Calculated properties

As measured, bulk ZnI2O6 (P21) has a band gap of 3.9 eV (powder, optical absorption edge). HSE06@PBE gives a free-standing 2D crystal of ZnI₂O₆ (space group P3) (2 layers thick) a calculated band-gap energy of 4.10 eV.